formula	space group	system	experiment	functional	remark	result
lanthanum iridium germanide La2IrGe3	P6/mmm, #191	barium replacing lanthanum (BaLa) (next to 12 Ge), sublattice concentration 1/8	-	r2SCAN meta-GGA	-	lattice constant a 8.584 Å; lattice constant c 4.413 Å; mean distance from the doped site to its 12 nearest neighbours 3.390 Å; change in volume per atom 2.216 %
Ga2In2PAs3	Pm, #6	neutral arsenic on the indium site (AsIn) (site 2 of 4), 32 atoms per supercell, pure elements as reference	-	DFT-LDA	doubtful: it includes the strain energy of another functional's geometry	formation energy 1.6 eV
intermetallic V5Ga3	I-4m2, #119	(100) surface, film thickness 3.6 Å	-	r2SCAN meta-GGA	-	mean distance to the nearest neighbour 2.469 Å; distance between the film's outermost nuclei 2.805 Å; shortest distance between two atoms 2.339 Å
In3Se4	P-43m	-	-	r2SCAN meta-GGA	-	bulk modulus 28 GPa
Ba2BiTaO6	R-3	Te substituting for Bi, 1 in 4	-	r2SCAN meta-GGA	-	lattice constant a 6.129 Å; lattice constant c 14.68 Å; mean distance from the doped site to its 6 nearest neighbours 2.451 Å; change in volume per atom 1.201 %
titanium tantalum silicide Ti2TaSi6	C222, #21	(001) surface, film thickness 6.5 Å	-	HSE06 hybrid DFT	-	work function 4.0 eV
zirconium diselenide (ZrSe2)	P63mc, #186	2D form, number of layers: 1	ZrSe2 (P-3m1): electron affinity 5.02 eV ((001) face, photoemission threshold minus known band gap)	TASK	-	electron affinity 4.8 eV
intermetallic ScHf2Pt9	P4/mmm, #123	zirconium replacing hafnium (ZrHf), sublattice concentration 1/8	-	r2SCAN meta-GGA	doubtful	density of states within about 0.4 eV of the Fermi level 0.356 states/eV per atom
intermetallic Pd5Sn	Cmme, #67	-	-	r2SCAN meta-GGA	-	density of states within about 0.4 eV of the Fermi level 0.737 states/eV per atom
intermetallic BaAu2AlSn	P4/nmm, #129	neutral tin on the gold site (SnAu) (4-fold site), 30-atom supercell	-	HSE06 hybrid DFT	doubtful: a label or description may not fit the structure that was computed	density of states within about 0.4 eV of the Fermi level 0.366 states/eV per atom
MoPtPd	-	(110) film, about 11 Å thick (on the ordered crystal's own axes), with Au for the outermost Pd	-	DFT-LDA	-	theoretical band gap 0.0 eV
NbCo4Ni	F-43m	Hf substituting for Nb, 1 in 4	-	r2SCAN meta-GGA	-	density of states within about 0.4 eV of the Fermi level 1.070 states/eV per atom; spin polarisation near the Fermi level -59.89 %; largest spin moment on one atom 1.773 μB
cadmium mercury telluride Cd2HgTe3	Cc, #9	(010) surface, film thickness 20.7 Å	-	HISS	-	electron affinity 4.2 eV
Pd4Ni2Ge2Si	Amm2	(010) surface, 5.4 Å film	-	DFT-LDA	-	work function 4.9 eV
PtSSe	C2/m, #12	2D form, number of layers: 1	-	HSE12	-	electron affinity 4.2 eV
intermetallic BaCa3Pd	Pm-3m, #221	nickel replacing palladium (NiPd), sublattice concentration 1/8	-	r2SCAN+rVV10	-	substitution energy 1.5 eV
intermetallic YCu3Ga2	P6/mmm, #191	zinc replacing gallium (ZnGa), sublattice concentration 1/12	-	DFT (PBEsol)	-	substitution energy 0.3 eV
IrCoNi2Al4	R-3m	neutral Ni-on-Ir antisite, 32-atom cell	-	r2SCAN+rVV10	-	density of states within about 0.4 eV of the Fermi level 0.354 states/eV per atom; spin polarisation near the Fermi level -14.35 %; net spin moment of the cell 6.913 μB; largest spin moment on one atom 1.273 μB
zirconium tantalum nitride Zr5TaN6	Pm, #6	sulfur replacing nitrogen (SN) (next to 1 Ta and 5 Zr), sublattice concentration 1/12	-	PET-OMat-S (machine-learned potential)	-	substitution energy 2.3 eV
intermetallic Ru3RhAl4	I4/mmm, #139	(100) surface, film thickness 6.3 Å	-	HSE06 hybrid DFT	doubtful: it includes the strain energy of another functional's geometry	surface energy 2.5 J/m²
Li2PdBr6	P-31m	neutral H interstitial, 27-atom cell, from the pure elements	-	DFT-LDA	doubtful: it includes the strain energy of another functional's geometry	formation energy 0.0 eV
calcium cobalt arsenide CaCo2As2	I4/mmm, #139	neutral arsenic-site vacancy (VAs), 25 atoms per supercell, pure elements as reference	-	r2SCAN meta-GGA	-	formation energy 3.2 eV
intermetallic TaFe4Al3	P4/mmm, #123	neutral aluminum-site vacancy (VAl) (next to 5 Al, 8 Fe and 1 Ta), 32-atom supercell	-	HSE06 hybrid DFT	doubtful	net spin moment of the cell 35.08 μB
VCu3S2Te2	Cmm2, #35	silver replacing copper (Ag_Cu) (site 2 of 2), sublattice concentration 1/12	-	HSE06 hybrid DFT	doubtful: it includes the strain energy of another functional's geometry	substitution energy 0.4 eV